First-principles data

HSE06 predicts that O6 Sb1 Sc1 Y2 (R3) has a theoretical minimum direct energy gap of 4.030 eV.
HSE06 predicts that Ag2 Ca1 Ge1 S2 Se2 (Fmm2) has a theoretical minimum direct energy gap of 2.154 eV.
r²SCAN+rVV10 gives Ba3 O9 Ti2 Zr1 (Amm2) a theoretical minimum direct energy gap of 2.605 eV.
HSE06 predicts that SrCu2O2 (I41/amd) (+2.25% uniaxial strain along [110], other dimensions held) has a theoretical minimum direct energy gap of 3.235 eV, a hole effective mass mh* harmonically averaged over directions of 0.875 m₀, a strain energy per atom of 1.744 meV atom⁻¹ and a uniaxial stress (tension positive) of 2.298 GPa. As measured, unstrained SrCu2O2 (tetragonal, I41/amd) has a band gap of 3.3 eV (direct).
GLLB-SC gives CdBH5 (C2/c) (-0.5% biaxial strain in the (001) plane) a theoretical minimum direct energy gap of 4.013 eV.
HSE06 predicts that Ba2La2O5 (P21/c) (+0.75% biaxial strain in the (001) plane) has a theoretical minimum direct energy gap of 5.327 eV.
HSE06 predicts that beta-Al2TiO5 (Cmcm) has a theoretical minimum direct energy gap of 4.971 eV.
QSGW gives Br2 Cd1 (I-42d) a theoretical minimum direct energy gap of 5.583 eV. Measurements on Br2 Cd1 (R-3m) find an optical gap of 4.96 eV (lowest exciton absorption band).
MS2 gives Cd1 Cl6 Si1 (R-3) a theoretical minimum direct energy gap of 3.060 eV.
HSE06 predicts that Al1 In1 P1 Sb1 (P-4m2) (in the unit cell of InGaPSb) has a theoretical minimum direct energy gap of 0.958 eV.
PBEsol+D3(BJ) gives C17H10N5O8Se4 (P-1) (in the unit cell of C17H10N5O8S4) a theoretical minimum direct energy gap of 0.850 eV.
PBEsol predicts that Lu1 O3 Sc1 (R-3c) (in the unit cell of YLuO3) has a theoretical minimum direct energy gap of 2.684 eV.
PBEsol gives Se1 Te7 Zn8 (Pmm2) a theoretical minimum direct energy gap of 1.034 eV.
HSE06+D3(BJ) gives Mo2 S5 Te3 W2 (P3m1) a theoretical minimum direct energy gap of 0.951 eV.
DSH gives Na3 Nb2 S11 (C2/c) a theoretical minimum direct energy gap of 2.787 eV.
HSE06+D3 gives C8 O4 Te2 (Pnnm) (ε_biax = +3% in the (001) plane, all other strains zero) a theoretical minimum direct energy gap of 1.775 eV.
TPSSh predicts that Ag1 Hg1 S1 (Ima2) has a theoretical minimum direct energy gap of 1.649 eV and a median photon energy of the optical transitions of 4.112 eV.
DD-RSH-CAM predicts that Ba2 I6 Sr1 (P-62m) (+1.6% axial strain in the [11-20] direction) has a theoretical minimum direct energy gap of 4.448 eV.
PBE0 predicts that S3 Sb2 (R-3c) has a theoretical minimum direct energy gap of 2.348 eV and a median photon energy of the optical transitions of 5.017 eV. In experiments on S3 Sb2 (Pnma), the smallest direct gap is 1.72 eV (single crystal, optical absorption).
r2SCAN gives CdHg2ZnTe4 (P-4m2) a theoretical minimum direct energy gap of 0.362 eV.
HSE06 predicts that MgSbTe2Br (C2/m) has a theoretical minimum direct energy gap of 1.949 eV.
HSE06 gives AgAlSe2 (P-4m2) (+1.5% biaxial strain in the (001) plane) a theoretical minimum direct energy gap of 1.749 eV, a median photon energy of the optical transitions of 6.598 eV, a strain energy per atom of 2.302 meV atom⁻¹ and a mean in-plane stress (negative in compression) of 0.984 GPa. In the lab, unstrained AgAlSe2 (chalcopyrite, I-42d) shows a band gap of 2.55 eV.
evGW@r²SCAN predicts that C10H10Cl2HgN6O2 (P-1) has a theoretical minimum direct energy gap of 6.011 eV.
MN15-L gives K2Ga2IBr5 (P1) a theoretical minimum direct energy gap of 1.489 eV.
HSE06 gives As2 Ga5 Sb3 (I-4m2) (under uniaxial strain of +2.4% in the [110] direction, other dimensions fixed) a theoretical minimum direct energy gap of 0.553 eV, a strain energy per atom of 4.159 meV atom⁻¹ and a uniaxial stress (tension positive) of 2.293 GPa.
LDA predicts that Cl4 H2 Si2 (P21/c) (at p = 2 GPa) has a theoretical minimum direct energy gap of 4.144 eV.
MS0 gives S8 Ti1 W2 (P-3m1) a theoretical minimum direct energy gap of 0.537 eV.
HSE06 gives Mg1 S2 Se2 Zn3 (R3m) a theoretical minimum direct energy gap of 2.637 eV.
GW (G₀W₀@PBE) gives h-BN (P63/mmc) (-3.6% axial strain in the [1-100] direction) a theoretical minimum direct energy gap of 5.210 eV. As measured, BN (hexagonal (h-BN), P63/mmc) has a smallest direct gap of 6.45 eV (film, doped, 300 K, photocurrent excitation spectroscopy).
GW (G₀W₀@PBE) predicts that Al3 In1 N4 (Pm) has a theoretical minimum direct energy gap of 3.538 eV.
LDA gives C32H34N2O2Se2 (P-1) a theoretical minimum direct energy gap of 0.851 eV.
r2SCAN gives Al3 O12 Sc3 W1 (R3) a theoretical minimum direct energy gap of 3.892 eV.